r2SCAN gives orthorhombic FeLiNb2O6 (space group Pmm2, no. 25) (at 8 GPa) a magnetic moment per atom of 0.31 μB per atom. r2SCAN predicts that monoclinic Li5NiO8Si2 (space group C2, no. 5) has a magnetic moment per atom of 0.19 μB per atom. r2SCAN predicts that CaMn3Pt4O12 (space group Immm) has a magnetic moment per atom of 0.24 μB per atom. As measured, unstrained BaFeO3 (cubic perovskite, Pm-3m) has a saturation moment per atom of 0.7 μB (powder, in a saturating field, magnetisation). PBEsol predicts that cubic BaFeO3 (space group Pm-3m) (+1% biaxial strain in the (001) plane, other dimensions held) has a magnetic moment per atom of 0.71 μB per atom. WC predicts that tetragonal HfO6RuSr2 (space group I4/m, no. 87) has a magnetic moment per atom of 0.20 μB per atom. r2SCAN predicts that CoCuAl2 (space group R3m) has a magnetic moment per atom of 0.38 μB per atom. PBE+U gives hexagonal F9Mg2NiRb3 (space group P63/mmc, no. 194) a magnetic moment per atom of 0.13 μB per atom. As measured, Co2FeGe (Fm-3m) has a saturation moment per atom of 1.525 μB (polycrystal, magnetometry). WC gives L21 Co2FeGe a magnetic moment per atom of 1.32 μB per atom. Experimentally, Co2CrGa (Fm-3m) has a saturation moment per atom of 0.752 μB (L2_1 Heusler). AM05 gives Co2CrGa Heusler alloy a magnetic moment per atom of 0.76 μB per atom. r2SCAN gives monoclinic F12Fe3K2Sn (space group C2/m, no. 12) a magnetic moment per atom of 0.22 μB per atom. PBE predicts that rhombohedral AgCoMn2Sb2 (space group R3m, no. 160) (on the lattice of Mn2CoCuSb2) has a magnetic moment per atom of 1.33 μB per atom. PBE gives orthorhombic RhSc2Si3V (space group Pnma, no. 62) a magnetic moment per atom of 0.00 μB per atom. PBEsol predicts that cubic F6KRbV (space group F-43m, no. 216) has a magnetic moment per atom of 0.11 μB per atom. PBEsol predicts that tetragonal Co7Fe (space group P4/mmm, no. 123) (-1.5% uniaxial strain along [100]) has a magnetic moment per atom of 1.73 μB per atom. PBEsol predicts that Ba2FeSnO6 (space group P4/mmm) (-2.25% uniaxial strain along [001]) has a magnetic moment per atom of 0.35 μB per atom. PBE+U predicts that rhombohedral Au2Gd2Ir15 (space group R-3m, no. 166) has a magnetic moment per atom of 0.73 μB per atom. PBEsol predicts that Ba2FeTaO6 (space group P4/mmm) (at 6 GPa) has a magnetic moment per atom of 0.36 μB per atom. In experiments on CoPt (CuAu type, P4/mmm), the saturation moment per atom is 1 μB (0 K, ordered state). LDA predicts that CoPt (space group Pmma) has a magnetic moment per atom of 1.15 μB per atom. PBEsol gives orthorhombic F3FeLi (space group Cmc21, no. 36) (+1.2% biaxial strain in the (001) plane) a magnetic moment per atom of 0.00 μB per atom. PBE+U gives orthorhombic AlCsF6Ni (space group Imma, no. 74) a magnetic moment per atom of 0.00 μB per atom. HSEsol gives Sr2ScMnO5F (space group Pmmm) (remark: not the ground state) a magnetic moment per atom of 0.31 μB per atom. PBE+U gives SrCr2F8 (space group C2/m) a magnetic moment per atom of 0.00 μB per atom. PBE+U predicts that Rb3Mn2O2F7 (space group C2/c) has a magnetic moment per atom of 0.43 μB per atom. When unstrained BiCrO3 (C2/c) is measured, the saturation moment per atom is 0.01 μB (in a saturating field, approximate weak net moment of antiferromagnet, below 120 K). PBE0 gives rhombohedral BiCrO3 (space group R32, no. 155) (-3% uniaxial strain along [0001]) a magnetic moment per atom of 0.60 μB per atom.